MgFe2O4 [I-43d] by r²SCAN → net magnetic moment μ 0.0 μB/atom [expt.: MgFe2O4 (alloy, Fd-3m): saturation moment per atom 0.1765 μB (91% dense, 10 K, M-H loops to 90 kOe)]
Ru2VO4F2 [P21/c] by r2SCAN+U → atomic volume 11 Å³ per atom
Lu₂Ta₃ReRu₉Sn₅ (001) [#119] by r²SCAN → E_surf 2.1 J/m^2
ZrF4 [P-1], no spin by r2SCAN+rVV10 → computed minimum direct band gap 6.36 eV
BiCr2O5 [P21/c] by HSE06 → computed electronic band gap 2.3 eV
As₇TeO₂₀ [#5] by HSE06 → computed minimum direct band gap 1.62 eV, computed fundamental gap including spin–orbit effects 1.27 eV
copper ruthenium oxide Cu₂RuO₅ [#71] by r²SCAN → ρ 5.66 g/cm^3, energy relative to competing phases 152 meV/atom, cohesive energy of the solid 4.24 eV/atom, electronic DOS g(E_F) 0.59 per eV per atom
barium gallium oxide Ba₂GaO₃ [#14] by r²SCAN → atomic volume 19 Å³ per atom
silver scandium chloride Ag₂ScCl₇ [#2] by r2SCAN+rVV10 → enthalpy of formation -1.3 eV/atom
RuSi₂O₇ [#2] by r2SCAN+rVV10 → atomic volume 13 Å³ per atom
zirconium titanium nitride Zr₂TiN₂ [#12] by r2SCAN with the coupling to phonons → electronic heat capacity coefficient γ_el (r2SCAN functional) 5.41 mJ/(mol K²)
KLaTc2O6 [Pmn21] by HSE06 → computed electronic band gap 2.6 eV
MgGaAt₅ [#2] by r2SCAN+rVV10 → enthalpy of formation -0.6 eV/atom
Bi₂GeSe₅ [#36] by r2SCAN+rVV10 → ρ 6.02 g/cm^3, energy relative to competing phases 170 meV/atom, cohesive energy of the solid 3.05 eV/atom
cobalt manganese oxide CoMnO₂ [#31] by r²SCAN → computed electronic band gap 0.5 eV
scandium vanadium telluride Sc₂VTe₅ [#12] by r2SCAN+rVV10 → ρ 5.64 g/cm^3, energy relative to competing phases 83 meV/atom, cohesive energy of the solid 4.26 eV/atom, electronic DOS g(E_F) 0.22 per eV per atom
lanthanum yttrium titanium nitride La₄YTi₄N₁₀ [#107] by r²SCAN → ρ 5.96 g/cm^3, energy relative to competing phases 54 meV/atom, cohesive energy of the solid 6.24 eV/atom, electronic DOS g(E_F) 0.18 per eV per atom
intermetallic Nb₂InSn [#10] by r²SCAN → atomic volume 22 Å³ per atom
iron cobalt silicide Fe₅Co₆Si₄ [#115] by r²SCAN → net magnetic moment μ 1.3 μB/atom
molybdenum technetium bromide MoTcBr₇ [#1] by r2SCAN+rVV10 → ρ 4.48 g/cm^3, energy relative to competing phases 23 meV/atom, cohesive energy of the solid 3.19 eV/atom
intermetallic Li₄TlInBi₂ [#164] by r2SCAN+rVV10 → modulus of rigidity (G) 21 GPa, Young's modulus (Y) 52 GPa
LaCu₃O₂(CO₃) [#54] by r2SCAN+rVV10 → computed minimum direct band gap 1.16 eV
Cu2GeSb2S6 [Cm] by optB86b-vdW → enthalpy of formation -0.3 eV/atom
scandium platinum silicide Sc₄PtSi₄ [#12] by r²SCAN → enthalpy of formation -1.0 eV/atom